Computed values

When Bi5Sb3 (R3m) (+1.6% uniaxial strain along [11-20], other dimensions held) is calculated with DFT (r2SCAN), the computed VBM–CBM gap is 0.0 eV.

When As3 B3 Ga1 Sb1 (Pmm2) is calculated with B3PW91, the computed VBM–CBM gap is 1.4 eV.

We ran hybrid DFT (HSE06) on barium aluminum tantalate (P4/mmm) and found that its computed VBM–CBM gap is 2.2 eV.

When Ge4 Nb1 Ti1 (F222) is calculated with DFT (r2SCAN), the computed VBM–CBM gap is 0.0 eV.

When a two-dimensional crystal of cobalt(II) iodide is calculated with DFT (PBEsol), the computed VBM–CBM gap is 0.0 eV.

When Al7 As2 P4 Sb1 (Cm) is calculated with PBE0, the computed VBM–CBM gap is 2.0 eV.

We ran SCAN on hexagonal zinc telluride (P6_3mc) and found that its computed VBM–CBM gap is 1.7 eV. Experiment gives ZnTe (P63mc) a band gap of 2.3 eV (nanostructure, micro-photoluminescence of single nanowires at room temperature).

When FeB-type hafnium monosilicide (+3% shear strain between [001] and [010]) is calculated with DFT (PBEsol), the computed VBM–CBM gap is 0.0 eV.

When K1 O2 S1 Ta1 (P4/mmm) (at 10 GPa) is calculated with GW (G₀W₀@PBE), the computed VBM–CBM gap is 1.5 eV.

When 1T-hafnium diselenide is calculated with WC, the computed VBM–CBM gap is 0.2 eV. In experiments on it, the band gap is 1.13 eV (1T octahedral layered).

When NbW3Se6Te2 (Pm) (-1.6% uniaxial strain along [010]) is calculated with PBE+D3(BJ), the computed VBM–CBM gap is 0.0 eV.

When indium antimonide (+1.5% biaxial strain in the (001) plane) is calculated with PBEsol+SOC (remark: doubtful: so small a gap may close between the k-points), the computed VBM–CBM gap is 0.0 eV. Experimentally, unstrained InSb (sphalerite, F-43m) has a band gap of 0.17 eV (300 K, direct).

When cesium peroxide (P-62m) is calculated with HSE06@PBE, the computed VBM–CBM gap is 3.6 eV.

When Ge1 O8 Si2 Sn1 (Pmmm) (+3% biaxial strain in the (001) plane, other dimensions held) is calculated with PBE0@PBE, the computed VBM–CBM gap is 3.9 eV.

We ran GW (G₀W₀@PBE) on antifluorite lithium sulfide (-1% biaxial strain in the (001) plane) and found that its computed VBM–CBM gap is 4.9 eV.

We ran DFT (r2SCAN) on Co1 Si2 V1 (P4/mmm) and found that its computed VBM–CBM gap is 0.0 eV.

When Mo1 S2 Se2 W1 (Pm) (+2% biaxial strain in the (001) plane) is calculated with hybrid DFT (HSE06), the computed VBM–CBM gap is 1.0 eV. Measurements on Mo1 S2 Se2 W1 (alloy, P63/mmc) find an optical gap of 1.74 eV (nanostructure, UV-Vis absorbance).

We ran HSEsol on cesium nickel chloride (P6_3/mmc) and found that its computed VBM–CBM gap is 3.9 eV. As measured, it has an optical gap of 3.51 eV (powder, diffuse reflectance).

When zinc-blende aluminum phosphide (on the lattice of GaP) is calculated with MS2, the computed VBM–CBM gap is 2.0 eV. Measurements on unstrained AlP (F-43m) find a band gap of 2.5 eV (0 K).